Calculated properties

Crystal; Symmetry; Case; Method; Remark; Result; lab value
copper gallium sulfide; Pmn2_1; -; GGA-PBEsol; -; "density 5.256 g/cm³; mean distance to the nearest neighbour 2.376 Å; lattice constant a 3.457 Å; lattice constant b 3.456 Å; lattice constant c 10.44 Å; mean distance from the Cu site to its 4 nearest neighbours 2.409 Å"; CuGaS2 (gallite, I-42d): density = 4.35 g/cm³ (calculated from X-ray cell)
TaTiN2; P3m1; -; GGA-PBEsol; -; "density 8.646 g/cm³; mean distance to the nearest neighbour 1.964 Å; lattice constant a 3.160 Å; lattice constant c 5.703 Å; mean distance from the Ta site to its 4 nearest neighbours 2.072 Å"; -
Cu2Pt; P-3m1; -; GGA-PBEsol; -; "density 13.89 g/cm³; mean distance to the nearest neighbour 2.543 Å; lattice constant a 2.660 Å; lattice constant c 6.285 Å; mean distance from the Cu site to its 12 nearest neighbours 2.615 Å"; -
Al2GaNSb2; Imm2; -; GGA-PBE; -; "density 4.724 g/cm³; mean distance to the nearest neighbour 2.198 Å; lattice constant a 4.014 Å; lattice constant b 12.09 Å; lattice constant c 5.522 Å; mean distance from the Sb site to its 4 nearest neighbours 2.681 Å"; -
LiNbNCl; P-6m2; -; GGA-PBEsol; -; "density 4.727 g/cm³; mean distance to the nearest neighbour 2.298 Å; lattice constant a 3.033 Å; lattice constant c 13.17 Å; mean distance from the Li site to its 3 nearest neighbours 2.137 Å"; -
S2MoO9; P-3m1; -; GGA-PBEsol; -; "density 4.071 g/cm³; mean distance to the nearest neighbour 1.655 Å; lattice constant a 4.897 Å; lattice constant c 5.972 Å; mean distance from the S site to its 6 nearest neighbours 1.658 Å"; -
Ge5C3; P3m1; -; GGA-PBE; -; "density 5.251 g/cm³; mean distance to the nearest neighbour 2.004 Å; lattice constant a 3.172 Å; lattice constant c 14.49 Å; mean distance from the C site to its 4 nearest neighbours 1.923 Å"; -
rhombohedral iron(III) fluoride; -; ε_biax = +3% in the (0001) plane; GGA-PBE; -; "density 3.149 g/cm³; mean distance to the nearest neighbour 1.952 Å"; unstrained FeF3 (R-3c): density = 3.52 g/cm³ (293 K)
Ni2IrSi6; Immm; -; GGA-PBEsol; -; "density 6.406 g/cm³; mean distance to the nearest neighbour 2.346 Å; lattice constant a 3.884 Å; lattice constant b 5.486 Å; lattice constant c 11.63 Å; mean distance from the Ir site to its 8 nearest neighbours 2.445 Å"; -
AlCd; R-3m; -; GGA-PBEsol; -; "density 6.142 g/cm³; mean distance to the nearest neighbour 2.945 Å; lattice constant a 2.945 Å; lattice constant c 15.05 Å; mean distance from the Cd site to its 12 nearest neighbours 2.988 Å"; -
FeSi; P63/mmc; -; GGA-PBE; -; "density 4.418 g/cm³; mean distance to the nearest neighbour 2.283 Å; lattice constant a 3.995 Å; lattice constant c 4.565 Å; shortest distance from Fe to another atom 2.283 Å"; FeSi (P213): density = 6.1 g/cm³ (300 K)
Li2HfTeO6; R3; -; r²SCAN; -; "density 6.573 g/cm³; mean distance to the nearest neighbour 1.944 Å; lattice constant a 5.140 Å; lattice constant c 13.78 Å; mean distance from the Hf site to its 6 nearest neighbours 2.067 Å"; a = 5.164, c = 13.782 Å (powder XRD)
In2BAs3; Imm2; -; GGA-PBEsol; -; "density 5.738 g/cm³; mean distance to the nearest neighbour 2.272 Å; lattice constant a 3.911 Å; lattice constant b 11.90 Å; lattice constant c 5.784 Å; mean distance from the B site to its 4 nearest neighbours 2.156 Å"; -
antiperovskite PbCa3O; -; -; r²SCAN; -; "density 5.012 g/cm³; mean distance to the nearest neighbour 2.624 Å; lattice constant a 4.846 Å; mean distance from the Ca site to its 2 nearest neighbours 2.423 Å"; a = 4.847 Å (diffraction)
TaAlCa2O6; P4/mmm; -; GGA-PBE; -; "density 5.371 g/cm³; mean distance to the nearest neighbour 2.054 Å; lattice constant a 3.908 Å; lattice constant c 7.776 Å; mean distance from the Ca site to its 12 nearest neighbours 2.773 Å"; -
NbSc2CaO6; R32; -; GGA-PBE; -; "density 4.162 g/cm³; mean distance to the nearest neighbour 2.000 Å; lattice constant a 5.646 Å; lattice constant c 13.82 Å; mean distance from the Ca site to its 3 nearest neighbours 2.223 Å"; -
Nb2B; P-3m1; -; GGA-PBEsol; -; "density 7.592 g/cm³; mean distance to the nearest neighbour 2.243 Å; lattice constant a 3.157 Å; lattice constant c 4.981 Å; mean distance from the B site to its 6 nearest neighbours 2.243 Å"; -
AgCuCl2; P-4m2; -; GGA-PBEsol; -; "density 4.661 g/cm³; mean distance to the nearest neighbour 2.358 Å; lattice constant a 3.800 Å; lattice constant c 5.978 Å; mean distance from the Cl site to its 4 nearest neighbours 2.423 Å"; -
RhMn3N; Pm-3m; ε_biax = +2.4% in the (001) plane; GGA-PBEsol; doubtful; "density 8.870 g/cm³; mean distance to the nearest neighbour 2.019 Å; shortest distance from Mn to its first shell of neighbours 1.831 Å; longest distance from Mn to its first shell of neighbours 1.897 Å; strain normal to the (001) plane -1.167 %"; -
pyrochlore cadmium pyrotantalate; -; ε_biax = +3% in the (110) plane; GGA-PBEsol; -; "density 7.956 g/cm³; mean distance to the nearest neighbour 2.056 Å; shortest distance from O to its first shell of neighbours 1.941 Å; longest distance from O to its first shell of neighbours 2.315 Å; strain normal to the (110) plane -2.068 %"; -
CsCl-type nickel monoaluminide; -; [001] axis strained uniaxially by +3.6%; GGA-PBEsol; -; "density 6.017 g/cm³; mean distance to the nearest neighbour 2.487 Å; shortest distance from Al to its first shell of neighbours 2.487 Å; longest distance from Al to its first shell of neighbours 2.487 Å; mean transverse strain -1.322 %"; unstrained NiAl (Pm-3m): density = 5.86 g/cm³
HfNbP; Pnma; -; GGA-PBE; -; "density 9.731 g/cm³; mean distance to the nearest neighbour 2.602 Å; lattice constant a 6.768 Å; lattice constant b 3.464 Å; lattice constant c 8.803 Å; mean distance from the Hf site to its 12 nearest neighbours 2.946 Å"; a = 6.85, b = 3.524, c = 8.301 Å (Guinier X-ray powder diffraction, on the paper's own axes)
Sc3BN4; P2_1/m; -; r²SCAN; -; "density 3.647 g/cm³; mean distance to the nearest neighbour 1.882 Å; lattice constant a 5.733 Å; lattice constant b 2.996 Å; lattice constant c 11.00 Å; β of the conventional cell 103.7 °"; -
boron phosphide; P6_3/mmc; -; GGA-PBEsol; -; "density 3.432 g/cm³; mean distance to the nearest neighbour 2.163 Å; lattice constant a 3.034 Å; lattice constant c 5.072 Å; shortest distance from B to another atom 2.163 Å"; BP (F-43m): density = 2.9 g/cm³
wurtzite ZnTe; P63mc; started as wurtzite; GGA-PBEsol; -; "density 5.731 g/cm³; mean distance to the nearest neighbour 2.627 Å; lattice constant a 4.281 Å; lattice constant c 7.047 Å; shortest distance from Zn to another atom 2.627 Å"; "a = 4.31, c = 7.09 Å (wurtzite, 298 K); ZnTe (sphalerite type, F-43m): density = 5.641 g/cm³ (298 K, X-ray diffraction)"
RuGe; Pm-3m; -; GGA-PBE; -; "density 10.31 g/cm³; mean distance to the nearest neighbour 2.629 Å; lattice constant a 3.035 Å; mean distance from the Ge site to its 8 nearest neighbours 2.629 Å"; -
B1 cesium fluoride; -; ε_biax = +1% in the (001) plane; GGA-PBEsol; -; "density 4.736 g/cm³; mean distance to the nearest neighbour 2.955 Å; shortest distance from F to its first shell of neighbours 2.955 Å; longest distance from F to its first shell of neighbours 3.002 Å; strain normal to the (001) plane -0.571 %"; unstrained CsF (Fm-3m): density = 4.64 g/cm³ (single crystal)
cubic barium fluoride; Fm-3m; -; GGA-PBE; -; "density 4.778 g/cm³; mean distance to the nearest neighbour 2.705 Å; lattice constant a 6.246 Å; mean distance from the Ba site to its 8 nearest neighbours 2.705 Å"; density = 4.89 g/cm³ (printed as specific gravity), a = 6.19 Å
Hf2CaBaO6; P4/mmm; -; GGA-PBEsol; -; "density 7.552 g/cm³; mean distance to the nearest neighbour 2.209 Å; lattice constant a 4.108 Å; lattice constant c 8.213 Å; mean distance from the Ca site to its 12 nearest neighbours 2.865 Å"; -
Pb3Si3N8; C2; -; GGA-PBEsol; -; "density 7.510 g/cm³; mean distance to the nearest neighbour 1.820 Å; lattice constant a 9.824 Å; lattice constant b 7.190 Å; lattice constant c 6.804 Å; β of the conventional cell 131.2 °"; -
AlCo2; P-3m1; -; r²SCAN; -; "density 7.002 g/cm³; mean distance to the nearest neighbour 2.435 Å; lattice constant a 4.016 Å; lattice constant c 4.918 Å; mean distance from the Co site to its 14 nearest neighbours 2.622 Å"; -
Pb2GeSn; P-4m2; -; r²SCAN; -; "density 7.134 g/cm³; mean distance to the nearest neighbour 2.810 Å; lattice constant a 4.633 Å; lattice constant c 6.568 Å; mean distance from the Pb site to its 4 nearest neighbours 2.841 Å"; -